Computed values

Compound & Space group & Case & Method & Remark & Volume [Å3/atom] & experimental value \\
\hline
rock-salt ScSe & Fm-3m & +1.5% biaxial strain in the (110) plane & PBEsol & - & 20.0 & unstrained ScSe (Fm-3m): volume 20.09 Å³/atom (diffraction) \\
Os2Se5 & C2/m & - & r2SCAN & - & 23.7 & - \\
TaHfInC & P-3m1 & - & rev-vdW-DF2 & - & 16.5 & - \\
trigonal AgLiCdO2 & P3m1, trigonal & - & PBEsol & - & 12.8 & - \\
hexagonal Cs3AgTe & P6_3/m, hexagonal & - & PBEsol & - & 46.3 & - \\
SeO2 & P42/mbc & - & HSE06+D3(BJ) & - & 14.4 & volume 14.58 Å³/atom (139 K, diffraction) \\
monoclinic Cu3InRh2O6 & C2/m, monoclinic & - & PET-OMAD-S (machine-learned potential) & - & 12.2 & - \\
monoclinic NaLi3Be2S4 & Cm, monoclinic & - & PET-MAD-S 1.6 (machine-learned potential) & - & 15.7 & - \\
rhombohedral TaNbCuAl3 & R3m, rhombohedral & +1% [1-100] uniaxial strain & HSE06 & - & 15.0 & - \\
cubic BaRuIn3 & Pm-3m, cubic & - & r2SCAN & - & 27.9 & - \\
hexagonal YZrCu2Ga2 & P-6m2, hexagonal & - & PBEsol & - & 17.4 & - \\
rhombohedral Sb & R-3m & +0.5% biaxial strain in the (11-20) plane & r2SCAN+D3(BJ)-ATM & - & 31.0 & unstrained Sb (R-3m): volume 30.21 Å³/atom (299 K, diffraction) \\
tetragonal SrRu2SiP & I4mm, tetragonal & - & PBEsol & doubtful: it relaxed to a cell whose proportions differ from the given one's by over 8% & 17.3 & - \\
tetragonal Mg6AlGe & P4/mmm, tetragonal & - & HSE06 & - & 20.4 & - \\
monoclinic In2AlP2As & Cm, monoclinic & - & SevenNet-0+D3(BJ) (machine-learned potential) & - & 24.5 & - \\
monoclinic InAl3P3As & Pm, monoclinic & - & MACE-MPA-0 (machine-learned potential) & - & 22.7 & - \\